Compound & Symmetry & Case & Functional & Remark & Result & experimental value \\
\hline
GaTe & I4/mcm & - & PBE & - & calculated band gap 0.0 eV & GaTe (layered, C2/m): band gap 1.66 eV (300 K) \\
CrTiN$_2$ & R$\bar{3}$m & Ti-site Ta, 1 in 7 & r²SCAN & - & lattice constant a 3.006 Å; lattice constant c 14.23 Å; mean distance from the doped site to its 6 nearest neighbours 2.121 Å; change in volume per atom 1.117 % & - \\
Ga4P3N & P-43m & - & PBE+D3(BJ) & doubtful: it includes the strain energy of another functional's geometry & energy of mixing from GaP and GaN in the F-43m structure 143.9 meV/atom & - \\
molybdenite (MoS$_2$) & P6$_3$/mmc & Mo-site Sb, 25% Sb & MS2 & - & calculated gap between filled and empty levels 0.000 eV & - \\
ordered Ge$_{0.25}$Si$_{0.75}$O$_2$ & C2 & Si-site Sn (site 2 of 2), 1 in 6 & PBE0 & - & calculated widest gap near the Fermi level 6.561 eV; calculated gap between filled and empty levels 6.561 eV & - \\
RuO$_2$ & P4$_2$/mnm & O-site F, 1 in 16 & r²SCAN+rVV10 & doubtful: the average over energy may be far from the value at the Fermi level itself, and can even change the other way & density of states within about 0.4 eV of the Fermi level 0.556 states/eV per atom & - \\
orthorhombic PtSi(001) surface & - & 6.0 Å film & RPBE & - & work function 4.7 eV & PtSi (Pnma): work function 4.97 eV \\
SrCaPt3O8 & R3m & - & SevenNet-0 (machine-learned potential) & - & energy of formation -1.4 eV per atom & - \\
ZrSSe & - & neutral Zr vacancy (next to 2 S and 4 Se) in a sheet, 36-atom cell, from the pure elements & r²SCAN & - & defect formation energy 7.1 eV & - \\
BaS$_2$ & C2/c & neutral Ba vacancy defect, 24-atom cell, S-rich & r²SCAN+rVV10 & - & defect formation energy 2.1 eV & - \\
BiSbSeTe$_2$ & R3m & - & PBE0@PBE & - & calculated smallest direct gap 0.895 eV & - \\
Co & Fm-3m & (110) surface, 8.7 Å film & PBE & - & work function 4.4 eV & Co (fcc, Fm-3m): work function 5 eV \\
ordered Cd$_{0.2}$Zn$_{0.8}$Se & R3m & - & PET-MAD-S 1.6+D3(BJ) (machine-learned potential) & - & volume 23 Å³ per atom & - \\
Ga$_4$N$_3$Cl$_3$ & Cm & - & HSE06@PBE & - & calculated band gap 3.2 eV & - \\
Ga4AlAs5 & Imm2 & (100) surface, 8.1 Å film & HSE06@PBE & - & ionization potential 5.4 eV & - \\
Hf$_3$C$_2$N & I4/mmm & neutral C vacancy defect, 30-atom cell & PBEsol & - & density of states within about 0.4 eV of the Fermi level 0.222 states/eV per atom & - \\
SnWO$_4$ & I4$_1$md & - & LDA & - & calculated band gap 0.0 eV & SnWO4 (β, P213): optical gap 2.91 eV (powder, microcubes) \\
ordered W$_{0.5}$Mo$_{0.5}$S$_{0.25}$Se$_{1.75}$ & Cm & neutral interstitial Li, 24-atom cell, from the pure elements & MACE-MPA-0+D3(BJ) (machine-learned potential) & - & defect formation energy -1.3 eV & - \\
Ba$_3$SiO$_5$ & I4/mcm & - & MACE-MPA-0 (machine-learned potential) & - & volume 17 Å³ per atom & volume 16.62 Å³/atom (diffraction) \\
Na$_3$Ag$_5$Se$_4$ & P$\bar{4}$3m & - & r²SCAN & - & energy of mixing from Na2Se and Ag2Se in the Fm-3m structure -5.406 meV/atom & - \\
TiSnS$_3$Se & P3m1 & neutral S antisite on the Sn site, 24-atom cell & LDA & - & calculated gap between filled and empty levels 0.112 eV & - \\
LaAlGe & I41md & - & LDA & doubtful & density of states within about 0.2 eV of the Fermi level 0.173 states/eV per atom & - \\
BeZrB(11$\bar{2}$0) surface & P$\bar{6}$m2 & 5.1 Å film & PBEsol & - & density of states within about 0.2 eV of the Fermi level 0.514 states/eV per atom & - \\
IrTe$_2$(001) surface & Pa$\bar{3}$ & 9.8 Å film & vdW-DF-cx & - & work function 4.6 eV & IrTe2 (P-3m1): work function 5.3 eV (single crystal, (001) face, 298 K, photoemission secondary-electron edge) \\